Computed values

Q: What does r2SCAN with spin-orbit coupling, self-consistent give for Co2Th (space group No. 191)?
A: The magnetic anisotropy energy density K calculated self-consistently with r²SCAN is 7.45 MJ/m³ and the magnetocrystalline anisotropy energy (MAE) per magnetic atom from self-consistent r²SCAN calculations is 1.303 meV.

Task: estimate the r2SCAN result for CuMnF4 (space group P21/c).
Answer: total magnetic moment per atom 0.67 μB/atom

Q: What does HSE06 give for Mg4Li5SiAs3 (space group No. 215)?
A: The calculated Eg is 1.04 eV.

Task: estimate the r2SCAN+rVV10 result for SnTl4S3 (space group No. 9).
Answer: atomic volume 27.4 Å³ per atom
As measured, SnTl4S3 (P4/ncc) has a volume of 27.26 Å³/atom (diffraction).

Q: What does r2SCAN give for ZnSi2P2 (space group No. 141)?
A: The total magnetic moment per atom is 0.00 μB/atom.

Task: estimate the a learned potential, which relaxed it where DFT didn't result for KNiCoF6 (space group P4mm).
Answer: volume of the structure optimised with an ML potential alone 13.35 Å³ per atom, E_form (relaxed and evaluated with an ML potential) -2.369 eV atom⁻¹ and ΔE_hull from MLFF-only structural relaxation 55 meV per atom

Task: estimate the r2SCAN+rVV10 result for NbTa2Br6Cl (space group No. 139).
Answer: atomic volume 27.7 Å³ per atom

Task: estimate the r2SCAN+rVV10 result for ZnGe5As2 (space group P-4m2).
Answer: D_calc 5.34 g cm⁻³, decomposition energy ΔEd (compound minus competing phases) 19 meV per atom and E_coh per atom 3.60 eV atom⁻¹

Q: What does PBE give for TmNi3Be2 (space group P6/mmm)?
A: The D_calc is 8.26 g cm⁻³ and the DOS at the Fermi level is 0.45 per eV per atom.

Q: What does r2SCAN give for AuCsO2 (space group No. 63)?
A: The electronic contribution to the dielectric constant from r2SCAN is 3.46.

Task: estimate the HSE06 result for Co2IO6 (space group No. 149).
Answer: calculated direct band gap 3.25 eV

Task: estimate the HSE06 result for FeMnBO4 (space group No. 62).
Answer: total magnetic moment per atom 0.00 μB/atom